| formula | symmetry | case | theory | remark | result | measured |
|---|---|---|---|---|---|---|
| LiCNi$_{3}$ | No. 221 | - | PET-OMat-S (machine-learned potential) | without LO-TO splitting | highest phonon wavenumber at q = 0 (without LO–TO splitting) 616 cm-1 | - |
| Ta4NbMoC2N4 | P3m1 | - | MACE-MPA-0 (machine-learned potential) | - | enthalpy of formation -0.70 eV atom⁻¹ | - |
| NiCO$_{3}$ | No. 167 | - | LAK | - | largest on-site spin moment 1.719 Bohr magnetons | ordered moment 1.9 μB (for Ni, at 4.5 K, by neutron diffraction, on a powder) |
| Co2PdNi2 | R-3m | +2% biaxial strain in the (0001) plane | EAM (force field) | - | atomic volume 12.3 A^3/atom | - |
| SrSi$_{2}$ | No. 166 | - | DFT (r2SCAN) | - | calculated band gap E$_{g}$ 0.00 eV | SrSi2 (P4132): band gap 0.04 eV (infrared optical conductivity) |
| SrVSi$_{3}$O$_{9}$ | No. 188 | - | PBE+U | - | net magnetization 0.00 Bohr magnetons per atom | - |
| rutile HfO$_{2}$ | - | - | DFT (LDA) | - | atomic volume 12.1 A^3/atom | HfO2 (P21/c): volume 11.53 Å³/atom (diffraction) |
| SiGe | Pmma | +3.6% uniaxial strain along [001] | DFT (PBE) | - | largest Ge–ligand distance in the first coordination shell 2.484 Å; strain averaged over the two transverse directions -0.850 % | - |
| Sc$_{3}$Ga$_{2}$N$_{5}$ | No. 139 | -2.4% biaxial strain in the (001) plane | DFT (PBE) | - | calculated lowest direct bandgap 0.444 eV | - |
| Ba3Hf3Al2 | P-4m2 | - | PET-MAD-S 1.6 (machine-learned potential) | - | atomic volume 29.6 A^3/atom | - |
| PtNi$_{7}$Ge$_{2}$Si$_{6}$ | No. 6 | -1.2% biaxial strain in the (010) plane | DFT (PBEsol) | - | atomic volume 12.5 A^3/atom | - |
| wurtzite InN | - | -0.75% biaxial strain in the (0001) plane | DFT (PBE) | - | frequency of the lowest Γ-point optical mode (negative values denote imaginary frequencies) 82.20 cm-1 | - |
| Nb$_{2}$RuCo | No. 123 | - | DFT (PBEsol) | not the ground state | aggregate compressional wave velocity V$_{P}$ 5.460 km s⁻¹; transverse elastic wave velocity in the polycrystal 2.208 km s⁻¹; Debye temperature Θ$_{D}$ from the average sound velocity 303.4 K | - |
| Sr2MgB2O6 | C2/m | - | HSE06+D3(BJ) | - | calculated band gap E$_{g}$ 6.57 eV | optical gap 7.21 eV (single crystal, UV cut-off edge in transmission) |
| FeCoPdIr | No. 47 | - | SevenNet-0 (machine-learned potential) | - | enthalpy of formation 0.04 eV atom⁻¹ | - |
| GaAl$_{2}$P$_{3}$ | No. 156 | - | DFT (r2SCAN) | - | frequency of the lowest Γ-point optical mode (negative values denote imaginary frequencies) 87.64 cm-1; one-third of the trace of the high-frequency dielectric tensor 7.976 | - |
| LaInSb | No. 109 | - | revPBE | - | atomic volume 32.7 A^3/atom | - |
| YH$_{2}$F | No. 123 | - | DFT (PBEsol) | - | atomic volume 19.2 A^3/atom | - |
| Sr2CuO3 | Immm | -0.75% uniaxial strain along [010] | SevenNet-0 (machine-learned potential) | - | atomic volume 14.9 A^3/atom | unstrained Sr2CuO3 (Immm): volume 14.54 Å³/atom (diffraction) |
| HfRhGe | No. 189 | +2% uniaxial strain along [0001], other dimensions held | MACE-MPA-0 (machine-learned potential) | - | strain energy 4.747 meV per atom; tension-positive uniaxial stress 4.475 GPa | - |
| Cu$_{6}$ZnGe | No. 187 | -1.6% biaxial strain in the (0001) plane | DFT (PBE) | - | electronic DOS in a window of about ±0.2 eV centered on the Fermi energy 0.290 states/eV per atom | - |
| CuAu-I ordered InGaAs$_{2}$ | No. 115 | - | DFT (r2SCAN) | - | atomic volume 25.5 A^3/atom | - |
| Ba$_{2}$ScBiO$_{6}$ | No. 123 | - | WC | doubtful: it includes the strain energy of another functional's geometry | enthalpy of formation -2.44 eV atom⁻¹ | - |
| Lu2Sn2O7 | C2/m | - | optB88-vdW | - | m$_{e}$* 0.39 m₀ | - |
| ZrMo5N6 | C2/m | on the lattice of ZrTi5N6 | DFT (PBE) | - | electronic DOS in a window of about ±0.4 eV centered on the Fermi energy 0.540 states/eV per atom | - |
| BiAgO$_{2}$ | No. 166 | - | optB88-vdW | - | bulk elastic modulus 84 GPa | - |
| In$_{2}$GaPSb$_{2}$ | No. 119 | +1% uniaxial strain along [001] | DFT (r2SCAN) | - | strain averaged over the two transverse directions -0.315 % | - |
| SrCaHfTiO6 | F-43m | on the lattice of SrCaHfZrO6 | DFT (r2SCAN) | - | mean nearest-neighbour (NN) spacing 2.198 Å; average distance from the Ti site to its 6 nearest neighbors 2.010 Å | - |
| Cu$_{3}$Au$_{2}$Ag$_{3}$Sn$_{4}$ | No. 10 | - | SevenNet-0 (machine-learned potential) | - | enthalpy of formation 0.00 eV atom⁻¹ | - |
| Li$_{2}$Cd$_{5}$ | No. 127 | - | DFT (PBEsol) | - | atomic volume 19.7 A^3/atom | - |
| MnPtGa | No. 194 | - | DFT (LDA) | - | electronic DOS in a window of about ±0.2 eV centered on the Fermi energy 0.530 states/eV per atom; electron spin polarization in an energy window around E$_{F}$ -30.43 %; largest on-site spin moment 2.978 Bohr magnetons | - |
| Sn$_{3}$GeSe$_{8}$ | No. 164 | - | HSE06+D3(BJ) | - | calculated band gap E$_{g}$ 0.71 eV | - |